DFT results

cesium lead iodide (CsPbI3) (space group Cmcm)
functional: r2SCAN
E_f: -1.3 eV per atom
lab value: CsPbI3 (Pnma): formation enthalpy -538.9 kJ/mol (solution calorimetry in DMSO)